First-principles data

Task: estimate the PBEsol+SOC result for ZnMoNb2 (P4/mmm).
Answer: density of electronic states g(E) within roughly 0.2 eV on either side of the Fermi level 0.514 states/eV per atom

Q: What does PBEsol+SOC give for Fe4Al3Ge (P4/mmm)?
A: The density of electronic states g(E) within roughly 0.2 eV on either side of the Fermi level is 0.983 states/eV per atom, the highest spin moment of any atom is 0.664 μ_B and the highest atom-resolved orbital moment m_L in absolute value is 0.038 μ_B.

Task: estimate the r²SCAN+rVV10 result for L12 TaCo3 (Pm-3m).
Answer: density of electronic states g(E) within roughly 0.4 eV on either side of the Fermi level 0.791 states/eV per atom

Q: What does HSE06 give for RbMgSbI6 (P312)?
A: The theoretical band gap is 3.20 eV.

Task: estimate the SevenNet-0 (machine-learned potential) result for Pt2PdZrSc2 (C2/c) (biaxially strained by +2% in the (001) plane, cell otherwise fixed).
Answer: strain energy E_s 13.10 meV/atom and direction-averaged in-plane stress σ_ip (positive for tension) 5.071 GPa

Task: estimate the PBEsol result for L10 NiFe (P4/mmm) (+3% uniaxial strain along [100]).
Answer: average volume per atom 11.0 Å3/atom
Experimentally, unstrained NiFe (P4/mmm) has a volume of 11.49 Å³/atom (diffraction).

Task: estimate the r²SCAN result for HgMgS2 (R-3m).
Answer: hole effective mass m_h* harmonically averaged over directions 1.051 m_e

Q: What does mBEEF give for Zn5MgO6 (P-3m1) (uniaxial [0001] strain of -0.5%)?
A: The theoretical band gap is 1.95 eV.

Task: estimate the GW (G0W0@r²SCAN) result for B5P2AsBi2 (C2).
Answer: theoretical direct band gap 2.100 eV

Q: What does r²SCAN+rVV10 give for scheelite-type VScO4 (I41/a) (biaxial ε_∥ = +1.5%, (001) plane)?
A: The strain energy E_s is 5.015 meV/atom and the direction-averaged in-plane stress σ_ip (positive for tension) is 5.050 GPa.

Q: What does PBEsol give for LaLiTe2 (P-3m1)?
A: The lowest optical phonon frequency at Γ (imaginary shown as negative) is 83.46 cm^-1, the Tr(κ_L)/3 at room temperature is 1.792 W m-1 K-1, the κ_ph(300 K) perpendicular to the c axis is 2.052 W m-1 K-1, the c-axis component of the lattice thermal conductivity tensor at room temperature is 1.271 W m-1 K-1 and the orientation-averaged phonon thermal conductivity at room temperature for isotopically pure material is 1.802 W m-1 K-1.

Q: What does r²SCAN give for GaAgI4 (I-4) (remark: doubtful)?
A: The effective mass of electrons is 0.58 m_e.